Simulation summary

| Crystal | Space group | Case | Functional | Remark | Result | measured |
|---|---|---|---|---|---|---|
| rocksalt lithium chloride | - | - | DFT (PBEsol) | - | Poisson's ratio (Hill average) 0.225; longitudinal speed of sound in a polycrystal 5.550 km/s; transverse speed of sound in a polycrystal 3.308 km/s; elastic Debye temperature 430.6 K | Poisson's ratio 0.217 (rock salt, 300 K, Hill average of measured single-crystal constants, ultrasonic pulse), longitudinal speed of sound 5.26 km/s (298 K), transverse speed of sound 3.108 km/s (rock salt, 300 K, Hill average of measured single-crystal constants, ultrasonic pulse), Debye temperature 422 K (calorimetric, limit T to 0 K) |
| cubic indium phosphide | F-43m | - | AM05 | - | Poisson's ratio (Hill average) 0.282; Vickers hardness (empirical estimate) 4.939 GPa; longitudinal speed of sound in a polycrystal 4.772 km/s; transverse speed of sound in a polycrystal 2.631 km/s; elastic Debye temperature 296.1 K | Poisson's ratio 0.369 (zincblende, 300 K, stress and strain within {111} plane; derived from measured elastic constants, ultrasonic wave velocity), Knoop hardness 4.51 GPa, longitudinal speed of sound 5.13 km/s, transverse speed of sound 3.1 km/s, Debye temperature 321 K (zincblende, 0 K) |
| cubic GeTe | Fm-3m | - | PW91 | - | Poisson's ratio (Hill average) 0.179; longitudinal speed of sound in a polycrystal 4.133 km/s; transverse speed of sound in a polycrystal 2.584 km/s; elastic Debye temperature 281.5 K | GeTe (R3m): longitudinal speed of sound 2.98 km/s (polycrystal, 300 K, resonant ultrasound), transverse speed of sound 1.74 km/s (polycrystal, 300 K, resonant ultrasound), Debye temperature 166 K (calorimetric, low-temperature limit); GeTe (rhombohedral, R3m): Poisson's ratio 0.25 (ceramic, 300 K, derived from ultrasonic sound velocities) |
| barium sulfide | Fm-3m | on the lattice of PbS | DFT (PBE) | - | Poisson's ratio (Hill average) 0.357 | - |
| NbN | Fm-3m | - | DFT (PBE) | - | Poisson's ratio (Hill average) 0.319; longitudinal speed of sound in a polycrystal 7.638 km/s; transverse speed of sound in a polycrystal 3.935 km/s; elastic Debye temperature 594.9 K | Poisson's ratio 0.26 (sound velocity), Debye temperature 363 K (calorimetric, heat capacity); NbN (hexagonal epsilon-NbN, P63/mmc): longitudinal speed of sound 8.77 km/s (ceramic, 300 K, ultrasonic interferometry), transverse speed of sound 4.91 km/s (ceramic, 300 K, ultrasonic interferometry) |
| lutetium hexaboride | Pm-3m | - | DFT (PBEsol) | - | Poisson's ratio (Hill average) 0.356 | - |
| nickel | Fm-3m | - | DFT (PBE) | doubtful | Poisson's ratio (Hill average) 0.295; longitudinal speed of sound in a polycrystal 5.996 km/s | Poisson's ratio 0.31 (293 K), longitudinal speed of sound 5630 m/s (from measured elastic properties) |
| In3 La1 | Pm-3m | - | vdW-DF-cx | - | Poisson's ratio (Hill average) 0.262; longitudinal speed of sound in a polycrystal 3.637 km/s; transverse speed of sound in a polycrystal 2.065 km/s; elastic Debye temperature 230.0 K | Debye temperature 170 K (AuCu3 type, calorimetric, specific heat) |
| Cd2SSe | P3m1 | on the lattice of Hg2SSe | DFT-LDA | - | Poisson's ratio (Hill average) 0.357; longitudinal speed of sound in a polycrystal 3.855 km/s; transverse speed of sound in a polycrystal 1.818 km/s; elastic Debye temperature 204.1 K | - |
| Cd1 Pt3 | Pm-3m | - | DFT (PBEsol) | - | Poisson's ratio (Hill average) 0.370; longitudinal speed of sound in a polycrystal 4.113 km/s; transverse speed of sound in a polycrystal 1.867 km/s; elastic Debye temperature 249.9 K | - |
| γ-CuBr | F-43m | - | PBE+D3 | - | Poisson's ratio (Hill average) 0.418; longitudinal speed of sound in a polycrystal 3.488 km/s; transverse speed of sound in a polycrystal 1.307 km/s; elastic Debye temperature 155.7 K | longitudinal speed of sound 3.33 km/s (single crystal, low temperature, resonant Brillouin scattering), Debye temperature 207 K (300 K) |
| cubic strontium hafnate | Pm-3m | - | DFT (PBEsol) | - | Poisson's ratio (Hill average) 0.250; longitudinal speed of sound in a polycrystal 6.462 km/s; transverse speed of sound in a polycrystal 3.731 km/s; elastic Debye temperature 514.9 K | SrHfO3 (orthorhombic perovskite, Pnma): longitudinal speed of sound 6118 m/s (ceramic, 298 K, 91% dense, ultrasonic pulse-echo), transverse speed of sound 3531 m/s (ceramic, 298 K, 91% dense, ultrasonic pulse-echo), Debye temperature 490 K (ceramic, from elastic constants, 91% dense, ultrasonic pulse-echo) |